Computed values

| crystal | space group | system | functional | atomic volume [A^3/atom] | experiment |
|---|---|---|---|---|---|
| PdNi3GeSi | Pmma | at 4.5 GPa | PBE | 12.3 | - |
| LaLuAl2O6 | I-42m | - | PET-OMAD-S (machine-learned potential) | 10.5 | - |
| ordered Zr0.5Ti0.5Se2 | P2/m | +1.5% biaxial strain in the (100) plane | LDA | 22.4 | unstrained Zr0.5Ti0.5Se2 (P2/m): volume 23.13 Å³/atom (diffraction) |
| LuInO3 | Pnma | - | PBE | 12.8 | - |
| O3-nickel dioxide | - | started as R-3m | vdW-DF2 | 11.5 | - |
| ordered Cs0.5Rb0.5F | R-3m | - | r2SCAN+D3(BJ) | 24.4 | - |
| Al5InN6 | P31m | - | r2SCAN+D3(BJ)-ATM | 11.1 | - |
| ordered Mg0.25Zn0.75O | R3m | - | MACE-MPA-0 (machine-learned potential) | 12.4 | - |
| MgSiN2 | P3m1 | +1.5% biaxial strain in the (0001) plane | SevenNet-l3i5 (machine-learned potential) | 11.5 | - |
| Ta5NbN3 | Cm | +1% biaxial strain in the (001) plane | PET-MAD-S 1.6 (machine-learned potential) | 13.5 | - |
| MgZrO3 (magnesium zirconate) | P4mm | - | PBE+D3(BJ) | 14.3 | - |
| SnGeSi2O8 | Imm2 | at 5 GPa | PET-MAD-S 1.6 (machine-learned potential) | 9.1 | - |